DFT results

## Cu3Au-type Ni3In, uniaxial [001] strain of +2.4%
HSE12 results
net spin moment: 0.4 μB per atom

## WSi2 (No. 181), in the unit cell of MnSi2
revTPSS results
remark: doubtful: the gap is so narrow that the bands may be crossed or inverted
calculated lowest direct band-gap energy E_dir: 0.858 eV

## VCu2 (No. 71)
MACE-MPA-0 (machine-learned potential) results
formation energy per atom: 0.1 eV atom⁻¹

## RbKZnSn (P21/m), +2.4% biaxial strain in the (001) plane
DFT (r2SCAN) results
average volume per atom: 38 Å³ per atom

## GeAsSe (No. 52), +3% (001) biaxial strain, out-of-plane dimension fixed
rVV10 results
average in-plane stress (σ_xx + σ_yy)/2 (tensile > 0): 2.444 GPa

## SO2 (Aea2)
r²SCAN+D3(BJ) results
mass density: 2.040 g/cc
mean nearest-neighbor separation: 1.443 angstrom
observed: SO2 (phase not stated): density = 1.928 g/cm³ (82 K)

## MgZn3Te4 (No. 215), biaxially strained by -1.5% in the (110) plane
evGW0@r²SCAN results
calculated lowest direct band-gap energy E_dir: 2.688 eV
observed: unstrained MgZn3Te4 (alloy, F-43m): band gap = 2.4 eV (UV-vis-NIR transmittance)

## TaW3Mo4 (Pmmm), +1.5% biaxial strain in the (100) plane
DFT-PBEsol results
remark: without LO-TO splitting
highest Γ-point phonon frequency: 251 cm-1